Simulation summary

SnGeN2 [R3m] | DFT (PBE) | computed direct band gap 1.509 eV
Y2HfGeO7 [Cm] | GW (G₀W₀@PBE) | computed direct band gap 6.177 eV
AlB3N4 [P-43m] | HSE06@PBE | computed direct band gap 4.998 eV
B2NP [C2/m] | HSE06@PBE | computed direct band gap 1.632 eV
SnGeO4 [Cmmm], -1% biaxial strain in the (001) plane | DFT (PBE) | computed direct band gap 0.722 eV
TiSiO4 [Cmmm], cell parameters taken from SnSiO4 | DFT (PBEsol) | computed direct band gap 0.950 eV
YBi2O4Cl [P4/mmm] | HSE06@PBE | computed direct band gap 2.817 eV
Ge2SbAsTe5 [P3m1], biaxially strained by +1% in the (0001) plane | PBE0@PBE (remark: doubtful: the step to a band edge, which was taken from another method's bands, may not hold here) | computed direct band gap 1.001 eV
zinc-blende CdTe [F-43m], +1% [111] uniaxial strain | GW (G₀W₀@PBE) | computed direct band gap 1.404 eV [expt.: unstrained CdTe (F-43m): band gap = 1.47 eV (300 K)]
wurtzite BeTe | PBE+D2 | computed direct band gap 2.797 eV [expt.: BeTe (zinc blende, F-43m): smallest direct gap = 4.1 eV (300 K, optical reflection)]
BaTiO3 [Amm2], biaxially strained by +1.2% in the (001) plane | HSEsol | computed direct band gap 3.789 eV [expt.: unstrained BaTiO3 (tetragonal, P4mm): smallest direct gap = 3.13 eV (single crystal, 298 K, from k^2 extrapolation, optical absorption edge)]
InS [P-6m2] | HSE06 hybrid DFT | computed direct band gap 1.589 eV [expt.: InS (orthorhombic, Pnnm): smallest direct gap = 2.58 eV (single crystal, 10 K, optical absorption)]